First-principles data

monoclinic Y2NiGe [P2_1/m, No. 11] was studied in DFT-r2SCAN (remark: metallic, and in good metals electrons carry most of the heat), where its ratio of bulk to shear moduli (K/G) equals 1.88, its longitudinal acoustic velocity equals 4.92 km/s, its shear wave velocity equals 2.75 km/s, its average sound velocity equals 3.06 km/s, its Debye temperature equals 326 K and its lower limit of lattice thermal conductivity equals 0.74 W m-1 K-1. cubic LaAuZnIn [F-43m, No. 216] was studied in DFT-r2SCAN (remark: metallic, and in good metals electrons carry most of the heat), where its ratio of bulk to shear moduli (K/G) equals 3.34, its longitudinal acoustic velocity equals 3.33 km/s, its shear wave velocity equals 1.54 km/s, its average sound velocity equals 1.73 km/s, its Debye temperature equals 182 K and its lower limit of lattice thermal conductivity equals 0.44 W m-1 K-1. Within DFT-r2SCAN, marcasite-type RuAs2 [Pnnm, No. 58] is found to have a ratio of bulk to shear moduli (K/G) of 1.37, a longitudinal acoustic velocity of 6.26 km/s, a shear wave velocity of 3.81 km/s, an average sound velocity of 4.21 km/s, a Debye temperature of 488 K and a lower limit of lattice thermal conductivity of 1.2 W m-1 K-1. hexagonal Sc6MnAs2 [P-62m, No. 189] was studied in DFT-r2SCAN (remark: metallic, and in good metals electrons carry most of the heat), where its ratio of bulk to shear moduli (K/G) equals 1.52, its longitudinal acoustic velocity equals 5.75 km/s, its shear wave velocity equals 3.40 km/s, its average sound velocity equals 3.77 km/s, its Debye temperature equals 410 K and its lower limit of lattice thermal conductivity equals 0.93 W m-1 K-1. tetragonal VCrCo2 [P4/mmm, No. 123] was studied in DFT-r2SCAN (remark: metallic, and in good metals electrons carry most of the heat), where its ratio of bulk to shear moduli (K/G) equals 1.89, its longitudinal acoustic velocity equals 6.64 km/s, its shear wave velocity equals 3.70 km/s, its average sound velocity equals 4.12 km/s, its Debye temperature equals 538 K and its lower limit of lattice thermal conductivity equals 1.5 W m-1 K-1. triclinic C18H10Cl8CuF4N2S2 [P-1, No. 2] was studied in r2SCAN+rVV10, where its ratio of bulk to shear moduli (K/G) equals 2.04, its longitudinal acoustic velocity equals 3.32 km/s, its shear wave velocity equals 1.81 km/s, its average sound velocity equals 2.01 km/s, its Debye temperature equals 250 K and its lower limit of lattice thermal conductivity equals 0.67 W m-1 K-1. Ba6As2PN [P21/c] was studied in r2SCAN+rVV10, where its ratio of bulk to shear moduli (K/G) equals 2.66, its longitudinal acoustic velocity equals 3.30 km/s, its shear wave velocity equals 1.65 km/s, its average sound velocity equals 1.85 km/s, its Debye temperature equals 169 K and its lower limit of lattice thermal conductivity equals 0.34 W m-1 K-1. Within DFT-r2SCAN, tetragonal La2IrPdC [P4/mmm, No. 123] (remark: metallic, and in good metals electrons carry most of the heat) is found to have a ratio of bulk to shear moduli (K/G) of 2.80, a longitudinal acoustic velocity of 4.24 km/s, a shear wave velocity of 2.09 km/s, an average sound velocity of 2.34 km/s, a Debye temperature of 250 K and a lower limit of lattice thermal conductivity of 0.60 W m-1 K-1. Mg2ScNb3N6 [C2/m] was studied in DFT-r2SCAN (remark: metallic, and in good metals electrons carry most of the heat), where its ratio of bulk to shear moduli (K/G) equals 1.65, its longitudinal acoustic velocity equals 8.48 km/s, its shear wave velocity equals 4.91 km/s, its average sound velocity equals 5.45 km/s, its Debye temperature equals 739 K and its lower limit of lattice thermal conductivity equals 2.1 W m-1 K-1. orthorhombic YNiZn2 [Cmcm, No. 63] was studied in DFT-r2SCAN (remark: metallic, and in good metals electrons carry most of the heat), where its ratio of bulk to shear moduli (K/G) equals 2.89, its longitudinal acoustic velocity equals 4.39 km/s, its shear wave velocity equals 2.13 km/s, its average sound velocity equals 2.40 km/s, its Debye temperature equals 279 K and its lower limit of lattice thermal conductivity equals 0.74 W m-1 K-1. triclinic AgVP2Se6 [P1, No. 1] was studied in r2SCAN+rVV10, where its ratio of bulk to shear moduli (K/G) equals 1.90, its longitudinal acoustic velocity equals 3.27 km/s, its shear wave velocity equals 1.82 km/s, its average sound velocity equals 2.03 km/s, its Debye temperature equals 211 K and its lower limit of lattice thermal conductivity equals 0.47 W m-1 K-1. Within r2SCAN+rVV10, tetragonal Ca4BiAs2 [I-42d, No. 122] (remark: metallic, and in good metals electrons carry most of the heat) is found to have a ratio of bulk to shear moduli (K/G) of 2.47, a longitudinal acoustic velocity of 3.91 km/s, a shear wave velocity of 2.01 km/s, an average sound velocity of 2.25 km/s, a Debye temperature of 223 K and a lower limit of lattice thermal conductivity of 0.49 W m-1 K-1. Within DFT-r2SCAN, CeIr5 [P6/mmm] (remark: metallic, and in good metals electrons carry most of the heat) is found to have a ratio of bulk to shear moduli (K/G) of 2.40, a longitudinal acoustic velocity of 4.74 km/s, a shear wave velocity of 2.45 km/s, an average sound velocity of 2.75 km/s, a Debye temperature of 316 K and a lower limit of lattice thermal conductivity of 0.80 W m-1 K-1. Within r2SCAN+rVV10, monoclinic La2YHfAs4 [P2/m, No. 10] (remark: metallic, and in good metals electrons carry most of the heat) is found to have a ratio of bulk to shear moduli (K/G) of 1.60, a longitudinal acoustic velocity of 4.84 km/s, a shear wave velocity of 2.82 km/s, an average sound velocity of 3.13 km/s, a Debye temperature of 318 K and a lower limit of lattice thermal conductivity of 0.68 W m-1 K-1. cubic Laves phase ThIr2 was studied in DFT-r2SCAN (remark: metallic, and in good metals electrons carry most of the heat), where its ratio of bulk to shear moduli (K/G) equals 2.73, its longitudinal acoustic velocity equals 4.22 km/s, its shear wave velocity equals 2.09 km/s, its average sound velocity equals 2.35 km/s, its Debye temperature equals 263 K and its lower limit of lattice thermal conductivity equals 0.66 W m-1 K-1. Measurements on it find a Debye temperature of 230 K (calorimetric, T³ term of the low-temperature heat capacity). Within DFT-r2SCAN, tetragonal Ti5AgZn4 [P4/mmm, No. 123] (remark: metallic, and in good metals electrons carry most of the heat) is found to have a ratio of bulk to shear moduli (K/G) of 1.85, a longitudinal acoustic velocity of 5.57 km/s, a shear wave velocity of 3.12 km/s, an average sound velocity of 3.47 km/s, a Debye temperature of 413 K and a lower limit of lattice thermal conductivity of 1.0 W m-1 K-1. Within r2SCAN+rVV10, hexagonal Rb3Bi is found to have a ratio of bulk to shear moduli (K/G) of 1.97, a longitudinal acoustic velocity of 2.18 km/s, a shear wave velocity of 1.20 km/s, an average sound velocity of 1.34 km/s, a Debye temperature of 108 K and a lower limit of lattice thermal conductivity of 0.19 W m-1 K-1. Within r2SCAN+U, monoclinic NiSe3O9 [Cc, No. 9] is found to have a ratio of bulk to shear moduli (K/G) of 2.08, a longitudinal acoustic velocity of 3.96 km/s, a shear wave velocity of 2.14 km/s, an average sound velocity of 2.39 km/s, a Debye temperature of 293 K and a lower limit of lattice thermal conductivity of 0.78 W m-1 K-1. Within DFT-r2SCAN, hexagonal Pd6Sn2Si [P-62m, No. 189] (remark: metallic, and in good metals electrons carry most of the heat) is found to have a ratio of bulk to shear moduli (K/G) of 3.16, a longitudinal acoustic velocity of 4.63 km/s, a shear wave velocity of 2.19 km/s, an average sound velocity of 2.46 km/s, a Debye temperature of 290 K and a lower limit of lattice thermal conductivity of 0.79 W m-1 K-1. monoclinic AgScTe2 [P2/m, No. 10] was studied in r2SCAN+rVV10, where its ratio of bulk to shear moduli (K/G) equals 2.70, its longitudinal acoustic velocity equals 3.42 km/s, its shear wave velocity equals 1.71 km/s, its average sound velocity equals 1.91 km/s, its Debye temperature equals 186 K and its lower limit of lattice thermal conductivity equals 0.41 W m-1 K-1. La3Ag4Zn2 [C2/m] was studied in DFT-r2SCAN (remark: metallic, and in good metals electrons carry most of the heat), where its ratio of bulk to shear moduli (K/G) equals 3.15, its longitudinal acoustic velocity equals 3.32 km/s, its shear wave velocity equals 1.57 km/s, its average sound velocity equals 1.76 km/s, its Debye temperature equals 182 K and its lower limit of lattice thermal conductivity equals 0.43 W m-1 K-1. hexagonal Y2TiIr3 [P6_3/mmc, No. 194] was studied in DFT-r2SCAN (remark: metallic, and in good metals electrons carry most of the heat), where its ratio of bulk to shear moduli (K/G) equals 2.88, its longitudinal acoustic velocity equals 4.57 km/s, its shear wave velocity equals 2.23 km/s, its average sound velocity equals 2.50 km/s, its Debye temperature equals 283 K and its lower limit of lattice thermal conductivity equals 0.72 W m-1 K-1. Within r2SCAN+rVV10, orthorhombic C5H8FNO2 [P2_12_12_1, No. 19] is found to have a ratio of bulk to shear moduli (K/G) of 2.23, a longitudinal acoustic velocity of 4.82 km/s, a shear wave velocity of 2.55 km/s, an average sound velocity of 2.85 km/s, a Debye temperature of 426 K and a lower limit of lattice thermal conductivity of 1.4 W m-1 K-1. orthorhombic EuGa2 [Imma, No. 74] was studied in DFT-r2SCAN (remark: metallic, and in good metals electrons carry most of the heat), where its ratio of bulk to shear moduli (K/G) equals 1.51, its longitudinal acoustic velocity equals 3.76 km/s, its shear wave velocity equals 2.23 km/s, its average sound velocity equals 2.47 km/s, its Debye temperature equals 262 K and its lower limit of lattice thermal conductivity equals 0.58 W m-1 K-1.